Simulation summary

Task: estimate the r²SCAN result for Au1 In1 Si1 Te4 (space group I-4, No. 82).
Answer: average volume per atom 33.2 Å3/atom

Task: estimate the r²SCAN result for InVO4 (indium vanadate) (space group Cmcm, No. 63).
Answer: average volume per atom 13.6 Å3/atom
When InVO4 (Cmcm) is measured, the volume is 13.53 Å³/atom (diffraction).

Task: estimate the HSE result for Cs1 F5 K2 Pd1 (space group P4/mbm, No. 127).
Answer: average volume per atom 19.3 Å3/atom

Q: What does r2SCAN+rVV10 give for Ca(OH)Br (calcium hydroxide bromide) (space group C2/m, No. 12)?
A: The average volume per atom is 17.7 Å3/atom.

Q: What does r2SCAN+rVV10 give for Be2 Ni3 Y1 (space group Cmmm, No. 65)?
A: The average volume per atom is 12.3 Å3/atom.

Q: What does r2SCAN+rVV10 give for Cl2 Hg1 Li2 S1 (space group Cmc2_1, No. 36)?
A: The average volume per atom is 22.5 Å3/atom.

Task: estimate the r²SCAN result for Al2 Ge1 Ir2 (space group P-3m1, No. 164).
Answer: average volume per atom 15.6 Å3/atom

Task: estimate the HSE06+D3 result for ZrPo3Cl6 (space group P2).
Answer: average volume per atom 30.0 Å3/atom

Task: estimate the rev-vdW-DF2 result for InBi (indium bismuthide) (space group P4/nmm, No. 129).
Answer: average volume per atom 30.4 Å3/atom
When it is measured, the volume is 29.88 Å³/atom (diffraction).

Task: estimate the r²SCAN result for C2 Li1 O6 Sm1 (space group R-3, No. 148).
Answer: average volume per atom 10.9 Å3/atom

Task: estimate the r²SCAN result for Hg6Sb2OF12 (space group P1).
Answer: average volume per atom 18.9 Å3/atom

Q: What does HSE give for O8 Si1 Zn6 (space group P-42m, No. 111)?
A: The average volume per atom is 12.1 Å3/atom.

Task: estimate the r²SCAN result for Ca5MgSe (space group R3m).
Answer: average volume per atom 36.6 Å3/atom

Q: What does HSE give for Cd1 Ga1 P1 S1 (space group Cc, No. 9)?
A: The average volume per atom is 22.8 Å3/atom.

Q: What does r2SCAN+rVV10 give for Na1 P5 Si2 (space group Cm, No. 8)?
A: The average volume per atom is 21.6 Å3/atom.

Q: What does r2SCAN+rVV10 give for Cs1 Li1 O3 Te1 (space group R3m, No. 160)?
A: The average volume per atom is 21.2 Å3/atom.